Calculated properties

1. Mn$_{2}$Na$_{7}$Cl$_{8}$F$_{3}$ (R-3m, rhombohedral): r2SCAN+U ΔH$_{f}$ -2.19 eV per atom
2. iron monoantimonide (Cmcm, orthorhombic): r2SCAN cell volume per atom 18.5 A^3/atom
3. barium lithium fluoride (P6$_{3}$/mmc, hexagonal): r2SCAN cell volume per atom 12.6 A^3/atom
4. YScPt (Pnma): r2SCAN net magnetization 0.00 Bohr magnetons per atom
5. Fe$_{3}$CoO$_{6}$ (R32, rhombohedral), transition: Néel: r2SCAN linear response Weiss temperature from linear-response exchange parameters -1160 K
6. BeEuSiO$_{4}$ (I-4, tetragonal): r2SCAN+rVV10 cell volume per atom 12.3 A^3/atom
7. CeMg2C2 (P-3m1): HSE06 computed smallest direct gap 1.90 eV
8. Ni6MoO8 (Fm-3m): r2SCAN+U maximum atomic magnetic moment μ$_{max}$ 1.67 μ_B, volume magnetization μ$_{0M}$ 0.16 T, energetic preference for ferromagnetism over the lowest-lying alternative ordering -86 meV per magnetic atom
9. CrSeCl (P3m1): r2SCAN+rVV10 computed smallest direct gap 1.89 eV
10. ferrous bromide (C2/m, monoclinic): r2SCAN+U maximum atomic magnetic moment μ$_{max}$ 3.65 μ_B, volume magnetization μ$_{0M}$ 0.00 T, energetic preference for ferromagnetism over the lowest-lying alternative ordering -1 meV per magnetic atom; vs measured: FeBr2 (CdI2 type, P-3m1): ordered moment 4.4 μB (for Fe, extrapolated to 0 K); FeBr2 (P-3m1): saturation moment per atom 1.416 μB (in a saturating field, 4.2 K, magnetization above the metamagnetic transition at 3.15 T)
11. InHg$_{2}$F$_{5}$ (C2/m, monoclinic): HSE06 ΔH$_{f}$ -1.95 eV per atom
12. LiGaH4 (P3121): HSE06 computed E$_{gap}$ 6.22 eV
13. GaTi$_{3}$B$_{2}$ (P2/m, monoclinic): PBE cell volume per atom 12.9 A^3/atom
14. AlCa$_{2}$SbN$_{4}$ (I-4, tetragonal): r2SCAN+rVV10 net magnetization 0.00 Bohr magnetons per atom
15. Au$_{4}$Pd$_{3}$Tb (P-42m, tetragonal): r2SCAN cell volume per atom 17.4 A^3/atom
16. ScAgSn (F-43m): r2SCAN cell volume per atom 24.2 A^3/atom; vs measured: ScAgSn (P-62m): volume 20.94 Å³/atom (293 K, diffraction)